Calculated properties

In the lab, MnB (Pnma) shows a = 5.563, b = 2.977, c = 4.147 Å (300 K, diffraction, on the paper's own axes) and a density of 6.2 g/cm³ (288 K). GGA-PBE gives FeB-type MnB in Pnma (spins ferromagnetic) a unit-cell edge length a of 5.444 Å, a lattice constant b of 2.980 Å, a unit-cell parameter c of 4.114 Å, a density of 6.544 g cm⁻³ and a mean NN distance of 1.982 Å.
Experimentally, unstrained CMo (phase not stated) has a density of 8.5 g/cm³ (pycnometry). DFT-LDA gives CMo in #156 (-1.5% (0001) biaxial strain) a unit-cell edge length a of 3.453 Å, a unit-cell parameter c of 21.86 Å, a density of 7.945 g cm⁻³, a mean NN distance of 1.998 Å, a d_min(C–first shell) of 1.993 Å and a largest C–ligand distance in the first coordination shell of 2.215 Å.
Experiment gives GeMgN2 (Pna21) at ambient pressure a density of 4.41 g/cm³ (X-ray density, X-ray powder diffraction). GGA-PBEsol gives GeMgN2 in #160 (external pressure of 10 GPa) a unit-cell edge length a of 3.138 Å, a unit-cell parameter c of 15.92 Å, a density of 4.586 g cm⁻³, a mean NN distance of 1.856 Å and a volume change of -5.974 %.
PBE+U predicts that Co2NbO8Ta in #12 has a unit-cell edge length a of 9.434 Å, a lattice constant b of 8.611 Å, a unit-cell parameter c of 7.688 Å and a ∠(a, c) of the conventional cell of 113.5 degrees.
As measured, BaO3Ti (Amm2) has a = 3.99, b = 5.669, c = 5.682 Å (diffraction, on the paper's own axes). As measured, unstrained BaO3Ti (P4mm) has a density of 6.02 g/cm³ (300 K). GGA-PBE gives orthorhombic BaO3Ti (+3% [010] uniaxial strain) a unit-cell edge length a of 3.926 Å, a lattice constant b of 5.982 Å, a unit-cell parameter c of 5.924 Å, a density of 5.567 g cm⁻³, a mean NN distance of 2.054 Å and a d_min(Ba–first shell) of 2.769 Å.
r²SCAN gives W6Mo in R-3 (+4.5% biaxial strain in the (0001) plane) a unit-cell edge length a of 12.40 Å, a unit-cell parameter c of 2.662 Å, a density of 16.84 g cm⁻³, a mean NN distance of 2.662 Å, a d_min(W–first shell) of 2.662 Å and a largest W–ligand distance in the first coordination shell of 2.853 Å.
GGA-PBEsol predicts that Cd7S5Se2 in #160 has a unit-cell edge length a of 4.174 Å, a unit-cell parameter c of 71.66 Å, a density of 5.091 g cm⁻³, a mean NN distance of 2.545 Å, a d_min(S–first shell) of 2.521 Å and a largest S–ligand distance in the first coordination shell of 2.540 Å.
In the lab, FNa (Fm-3m) at ambient pressure shows a = 4.634 Å (powder, X-ray diffraction) and a density of 2.79 g/cm³ (293 K). r²SCAN predicts that rock-salt FNa in #225 (external pressure of 3 GPa) has a unit-cell edge length a of 4.503 Å, a density of 3.054 g cm⁻³, a mean NN distance of 2.252 Å, a d_min(F–first shell) of 2.252 Å, a largest F–ligand distance in the first coordination shell of 2.252 Å and a volume change of -5.058 %.
DFT-LDA gives MoNb2W2 in #12 (-1% (001) biaxial strain) a unit-cell edge length a of 12.93 Å, a lattice constant b of 4.443 Å, a unit-cell parameter c of 2.785 Å, a density of 13.61 g cm⁻³, a mean NN distance of 2.679 Å and a d_min(Mo–first shell) of 2.695 Å.
Measurements on K3S4Sb (Cmc21) find a = 10.712, b = 11.289, c = 7.705 Å (diffraction, on the paper's own axes). GGA-PBE gives orthorhombic K3S4Sb a unit-cell edge length a of 10.90 Å, a lattice constant b of 11.55 Å, a unit-cell parameter c of 7.825 Å, a density of 2.476 g cm⁻³, a mean NN distance of 2.690 Å and a d_min(S–first shell) of 2.368 Å.
GGA-PBE predicts that Lu8MnZn3 in #186 has a unit-cell edge length a of 9.803 Å and a unit-cell parameter c of 6.795 Å.
DFT-LDA gives As3Ga2In in #44 a unit-cell edge length a of 4.063 Å, a lattice constant b of 12.19 Å, a unit-cell parameter c of 5.757 Å, a density of 5.579 g cm⁻³ and a mean NN distance of 2.455 Å.
GGA-PBE predicts that LuFeAl2O6 in P4/mmm (at 2.5 GPa) has a unit-cell edge length a of 5.155 Å, a unit-cell parameter c of 3.657 Å, a density of 6.505 g cm⁻³, a mean NN distance of 1.974 Å and an avg. NN distance at the Fe site (12 neighbors) of 2.592 Å.
GGA-PBE predicts that ordered Ge0.5Si0.5O2 in #4 (-1.2% (100) biaxial strain) has a unit-cell edge length a of 5.073 Å, a lattice constant b of 5.038 Å, a unit-cell parameter c of 7.050 Å, a density of 3.036 g cm⁻³ and a strain component in the direction normal to (100) of 0.168 %.
r2SCAN+D3(BJ) gives Pt5SSe6Te3 in #156 (-1% (0001) biaxial strain) a unit-cell edge length a of 3.770 Å, a density of 9.346 g cm⁻³, a mean NN distance of 2.548 Å, a d_min(Pt–first shell) of 2.457 Å and a largest Pt–ligand distance in the first coordination shell of 2.652 Å.
GGA-PBE gives Co3Cu2 in #156 (+2% (0001) biaxial strain) a unit-cell edge length a of 2.555 Å, a unit-cell parameter c of 20.54 Å, a density of 8.691 g cm⁻³, a mean NN distance of 2.495 Å, a d_min(Cu–first shell) of 2.555 Å and a largest Cu–ligand distance in the first coordination shell of 2.580 Å.